formula; space group; case; functional; remark; result; measured
MgFeF₆; #148; -; PBEsol; doubtful: two programs disagree under PBEsol; "density of states within about 0.2 eV of the Fermi energy 0.572 states/eV per atom; spin polarization near the Fermi level 99.28 %"; -
tungsten; -; -; rev-vdW-DF2; -; volume 15.8 Å³ per atom; volume = 15.85 Å³/atom (298 K, diffraction)
BaMgPH; #186; biaxially strained by -1% in the (0001) plane; r2SCAN; -; volume 22.8 Å³ per atom; -
Ga₄NAs₂Sb; #121; 0.5 GPa; HSE06; -; volume strain εV -0.581 %; -
TiIrCoGe; I-4m2; -; LDA; -; formation energy from the elements -0.63 eV per atom; -
Ti₃VSi₄; #47; -; PET-OMat-S (machine-learned potential); -; lowest zone-centre optic mode frequency (negative when imaginary) -49.88 cm^-1; -
MgCdZnTe₃; #160; -; HSEsol; -; electron band mass 0.14 m0; -
LiFeF₆; #148; [0001]–[112̄0] shear strain: +1.8%; PBEsol; -; magnetic moment per atom 0.38 μB/atom; -
La₂PtGe₃; #25; -; r2SCAN+SOC; -; density of states within about 0.4 eV of the Fermi energy 0.428 states/eV per atom; -
Sc₂LaCu; #99; -; r2SCAN; doubtful: two programs disagree under PBEsol; "density of states within about 0.2 eV of the Fermi energy 0.759 states/eV per atom; maximum spin magnetic moment on a single atom 0.705 μB"; -
Nb₄Ti₃Mo₂; #164; -; AM05; -; density of states within about 0.2 eV of the Fermi energy 1.435 states/eV per atom; -
zinc aluminum selenide; #121; -; MN15-L; -; theoretical lowest direct band-gap energy E_dir 2.886 eV; ZnAl2Se4 (I-4): band gap = 3.5 eV (single crystal, 298 K)
Hg₅S₂SeTe₂; #160; -; PET-OMat-S (machine-learned potential); -; "G_Hill 14.03 GPa; VRH-averaged elastic modulus E 37.61 GPa; C11 57.58 GPa; C12 31.50 GPa; C13 26.72 GPa; C33 69.19 GPa"; -
Ag₆Ga; #12; -; MACE-MPA-0 (machine-learned potential); -; "G_Hill 19.74 GPa; VRH-averaged elastic modulus E 54.55 GPa; polycrystalline Poisson's ratio ν (Hill average) 0.381; longitudinal sound velocity vl (polycrystalline) 3.281 km/s; polycrystalline transverse sound velocity 1.437 km/s; ΘD (elastic) 185.1 K"; -
WMo₃S₈; #187; -; PBEsol+DMFT; -; "largest long-lived d-shell local moment in the paramagnetic state 0.056 μB; largest unscreened (instantaneous) d-shell local moment 1.726 μB"; -
elemental silver; -; under uniaxial strain of -2% in the [110] direction; SCC-DFTB (tight binding); -; volume 19.2 Å³ per atom; unstrained Ag (Fm-3m): volume = 17.06 Å³/atom (diffraction)